DFT results

We ran r2SCAN-L on the neutral Sn_Zr defect (6-fold site) in zirconium nickel tin antimonide (Zr10NiSnSb4) (space group C2, no. 5) (32-atom cell, from the pure elements) (remark: doubtful: it includes the strain energy of another functional's geometry) and found that its ΔEf is 1.62 eV.

When Zn substituting for Ga in perovskite YGaO3 (space group Pnma) (1 in 8) is calculated with BEEF-vdW, the net μ_spin per cell is 1 μB and the largest single-site spin moment (m_max) is 0.153 μB.

When a sheet of W2SeTe3 (space group Cm, no. 8) (4 layers) is calculated with optB88-vdW, the calculated direct gap Eg,dir is 0.391 eV.

We ran HSE06 on the Mg_Hf defect in SrHfO3 (strontium hafnate) (space group Pnma, no. 62) (1 in 8) and found that its substitutional energy is 8.95 eV.

We ran WC on the Ru-Co-Cu compound Ru2Co4Cu (space group P3m1, no. 156) and found that its electronic density of states near the Fermi level (within about 0.4 eV) is 1.006 states/eV per atom, its spin polarisation near the Fermi level is -33.40 % and its largest single-site spin moment (m_max) is 1.741 μB.

We ran r2SCAN on a neutral Ni vacancy (site 2 of 3) in Fe4Ni3 (space group P-1) (28-atom cell) and found that its electronic density of states near the Fermi level (within about 0.4 eV) is 0.701 states/eV per atom, its spin polarisation near the Fermi level is -60.58 %, its net μ_spin per cell is 53.52 μB and its largest single-site spin moment (m_max) is 3.010 μB.

We ran vdW-DF-cx on the neutral H_i defect in cesium lithium cadmium oxide (CsLiCdO2) (space group C2/m, no. 12) (30-atom cell) and found that its calculated largest spacing between adjacent energy levels near the Fermi level is 1.428 eV and its calculated gap between the highest occupied and lowest unoccupied levels is 0.000 eV.

When a (010) film of Au-Sn compound AuSn4 (about 12 Å thick, with In for the outermost Sn) is calculated with r2SCAN (remark: doubtful), the electronic density of states near the Fermi level (within about 0.2 eV) is 0.454 states/eV per atom.

When Al2SrS2Se2 (space group Cccm, no. 66) is calculated with r2SCAN, the average electron effective mass is 0.67 mₑ.

When the (010) surface plane of lead tin sulfide (PbSnS2) (space group C2/m, no. 12) (4.1 Å film) is calculated with LDA, the ionization potential is 5.01 eV.

We ran MACE-MPA-0 (machine-learned potential) on the Co_Pt defect (next to 3 Al and 6 Hf) in Hf-Pt-Al compound HfPtAl (space group P-62m, no. 189) (1 in 9) and found that its substitutional energy is 1.53 eV.

We ran PBEsol on a neutral Cu interstitial in Ba3Hf2VO9 (space group P-3m1) (30-atom cell) (remark: doubtful) and found that its electronic density of states near the Fermi level (within about 0.4 eV) is 0.221 states/eV per atom.

We ran r2SCAN+D3(BJ) on the neutral V_O defect in RuSrTeO6 (space group P312, no. 149) (27-atom cell, from the pure elements) (remark: doubtful: it includes the strain energy of another functional's geometry) and found that its ΔEf is 3.10 eV.

We ran HSE06 on Bi substituting for Ga in wolframite-type GaTaO4 (space group P2/c) (1 in 4) and found that its calculated largest spacing between adjacent energy levels near the Fermi level is 3.760 eV and its calculated gap between the highest occupied and lowest unoccupied levels is 3.760 eV. When undoped GaTaO4 (P2/c) is measured, the band gap is 4.61 eV (powder, diffuse reflectance).

When the (11-20) surface plane of LuScO3 (lutetium scandate) (space group P63/mmc, no. 194) (7.0 Å film) is calculated with PBEsol, the ionization potential is 4.86 eV.

We ran r2SCAN on a neutral As vacancy (next to 2 Al, 1 Ga and 1 In) in In3Ga2Al3As8 (space group P222) (32-atom cell, from the pure elements) and found that its ΔEf is 3.46 eV.

We ran PBEsol on scandium copper gallium silicide (ScCu5Ga6Si) (space group Cm, no. 8) (close pair) (remark: doubtful: the reference from which the result counts may be unsound) and found that its pair association energy (negative favors association) is 0.062 eV.

When the Mg-Pd-Al compound Mg2Pd5Al (space group Pbam, no. 55) is calculated with r2SCAN, the electronic density of states near the Fermi level (within about 0.4 eV) is 0.221 states/eV per atom.

We ran r2SCAN on Zn2Hg2S3Se (space group Cm, no. 8) and found that its elastic Debye temperature θD is 217.3 K.

When Pb3O4 (space group P42/mbc) is calculated with AM05 (remark: doubtful: it includes the strain energy of another functional's geometry), the formation energy is -1.02 eV per atom. When Pb3O4 (P42/mbc) is measured, the formation enthalpy is -718.4 kJ/mol (298.15 K).

We ran r2SCAN on KCN6O2 (space group P-1, no. 2) and found that its calculated largest spacing between adjacent energy levels near the Fermi level is 3.214 eV and its calculated gap between the highest occupied and lowest unoccupied levels is 3.214 eV.

We ran PBEsol on the Ga_Fe defect in barium calcium iron oxide (Ba3CaFe2O9) (space group P-3m1, no. 164) (1 in 6) and found that its calculated largest spacing between adjacent energy levels near the Fermi level is 0.780 eV and its calculated gap between the highest occupied and lowest unoccupied levels is 0.000 eV.

We ran HSE06 on Nb2VSi2 (space group P4/mbm) (remark: doubtful: it includes the strain energy of another functional's geometry) and found that its formation energy is -0.73 eV per atom.

When ScMo2Al4 (space group I4/mmm) is calculated with HSE06, the formation energy is -0.42 eV per atom.